Computed values

CaCu2SiTe4 (space group I-42m)
functional: r²SCAN
volume: 29.5 Å3/atom

Nb4W (space group I4/m), biaxially strained by +1.5% in the (001) plane
functional: GGA-PBEsol
volume: 17.3 Å3/atom

Sr2Ir2AlSi (space group P4mm)
functional: GGA-PBEsol
volume: 22.9 Å3/atom

RbNaCu2Se2 (space group P-3m1)
functional: GGA-PBEsol
volume: 22.5 Å3/atom

LaAuAl (space group C2/m)
functional: r²SCAN
volume: 25.4 Å3/atom

Lu2Ti2O7 (space group C2/m)
functional: PET-OMat-S (machine-learned potential)
volume: 14.4 Å3/atom

CaLi (space group Pm-3m)
functional: MS2
volume: 31.3 Å3/atom

Zn2Hg4Se5Te (space group P3m1), biaxially strained by +1% in the (10-10) plane
functional: r2SCAN+SOC
volume: 28.2 Å3/atom

Hf2ZrPt (space group P4/mmm)
functional: DFT-LDA
volume: 19.0 Å3/atom

CoNi3Cu2Sn2 (space group Fmmm), under 1.5 GPa pressure
functional: r²SCAN
volume: 12.8 Å3/atom

GaNbO4 (space group Pnc2)
functional: PET-OMAD-S (machine-learned potential)
volume: 10.6 Å3/atom
experimental value: GaNbO4 (C2): volume = 12.59 Å³/atom (diffraction)

ZrPtZn (space group Cmcm)
functional: r2SCAN+D3(BJ)+SOC
volume: 17.1 Å3/atom

Ca3MgTe4 (space group Pm-3m)
functional: optB88-vdW
volume: 31.3 Å3/atom

LaPbSbO6 (space group P312), at 20 GPa
functional: r²SCAN
volume: 13.1 Å3/atom

ZrTiSnS6 (space group P3m1)
functional: HSE06+D3(BJ)
volume: 20.4 Å3/atom

Mg3S2Se (space group Cc)
functional: SCAN+rVV10
volume: 23.4 Å3/atom